Q: What does PBEsol give for orthorhombic Ga2AlN3 (space group Imm2) ((001) in-plane biaxial strain of +1%)?
A: The lattice constant a is 3.185 Å, the lattice constant b is 9.553 Å, the lattice constant c is 4.403 Å, the density is 5.167 g/cm³, the mean distance to the nearest neighbour is 1.915 Å and the shortest distance from Ga to its first shell of neighbours is 1.952 Å.

Task: estimate the PBE result for monoclinic ordered Sn0.5Ge0.5Se0.25Te0.75 (space group Cm) (+1.6% strain applied along the [001] axis).
Answer: longest distance from Te to its first shell of neighbours 3.416 Å and mean transverse strain -0.736 %

Task: estimate the r2SCAN+rVV10 result for monoclinic arsenic(III) sulfide (space group C2/m) (in the As2Se3 lattice).
Answer: lowest optical phonon at the zone centre (negative if imaginary) -73.65 cm⁻¹

Q: What does SCAN give for rock-salt cesium chloride (space group Fm-3m) (remark: without LO-TO splitting)?
A: The highest zone-center phonon is 83 cm-1.
In the lab, CsCl (Pm-3m) shows a highest zone-centre phonon of 101 cm⁻¹ (film, far-infrared transmission).

Q: What does PBE give for cubic GaIrCu2 (space group Fm-3m)?
A: The density of states within about 0.2 eV of the Fermi level is 0.449 states/eV per atom and the mean Fermi velocity is 6.816 10⁵ m/s.

Q: What does PBEsol give for orthorhombic Zr2PbBaO6 (space group Pmm2) ((100) in-plane biaxial strain of +1.5%)?
A: The longest distance from O to its first shell of neighbours is 2.263 Å and the strain normal to the (100) plane is -0.940 %.

Q: What does r2SCAN give for monoclinic ordered Hf0.5Zr0.5GeO4 (space group P2) ((100) in-plane biaxial strain of +1%)?
A: The longest distance from Hf to its first shell of neighbours is 2.080 Å and the strain normal to the (100) plane is -1.159 %.

Task: estimate the PBE result for tetragonal Bi2EuO4I (space group P4/mmm).
Answer: density 8.143 g/cm³, mean distance to the nearest neighbour 2.468 Å, lattice constant a 3.981 Å, lattice constant c 9.789 Å and mean distance from the I site to its 20 nearest neighbours 3.866 Å
Measurements on it find a = 3.932, c = 9.582 Å (diffraction).

Q: What does PBEsol give for a 2D form of cadmium(II) iodide (+1% in-plane biaxial strain)?
A: The ionization potential is 6.36 eV.

Task: estimate the PBE result for monoclinic Al4GaInN6 (space group Cm) ((010) in-plane biaxial strain of -3%).
Answer: lattice constant a 11.48 Å, lattice constant b 3.278 Å, lattice constant c 7.385 Å, density 4.652 g/cm³, mean distance to the nearest neighbour 1.899 Å and shortest distance from In to its first shell of neighbours 2.070 Å

Q: What does PBEsol give for rhombohedral ordered LiCl0.5Br0.5 (space group R-3m)?
A: The elastic constant C33 is 58.62 GPa, the elastic constant C44 is 23.83 GPa, the Poisson's ratio (Hill average) is 0.208, the longitudinal speed of sound in a polycrystal is 4.583 km/s, the transverse speed of sound in a polycrystal is 2.782 km/s and the elastic Debye temperature is 347.2 K.

Task: estimate the LDA result for Se (space group P3121) (+1.5% uniaxial strain along [0001]).
Answer: volume 23.6 Å³/atom
Experiment gives unstrained Se (P3221) a volume of 27.10 Å³/atom (diffraction).

Task: estimate the rVV10 result for zinc-blende CdSe (space group F-43m) (+0.5% uniaxial strain along [110]).
Answer: energy relative to the unstrained cell 0.057 meV/atom and uniaxial stress, positive in tension 0.187 GPa

Q: What does PET-OMat-S (machine-learned potential) give for tetragonal Al2RhCo (space group P4/mmm)?
A: The shear modulus (Hill average) is 97.57 GPa, the Young's modulus (Hill average) is 248.0 GPa, the elastic constant C11 is 270.8 GPa, the elastic constant C12 is 140.1 GPa, the elastic constant C13 is 126.9 GPa and the elastic constant C33 is 293.8 GPa.

Task: estimate the SevenNet-l3i5 (machine-learned potential) result for rhombohedral GaIn2ScO6 (space group R3) ((10-10) in-plane biaxial strain of -3%).
Answer: energy relative to the unstrained cell 16.78 meV/atom and mean in-plane stress, positive in tension -7.482 GPa

Task: estimate the PBEsol result for tetragonal ordered Mg0.5Cd0.5Te (space group I-42d).
Answer: volume 33.8 Å³/atom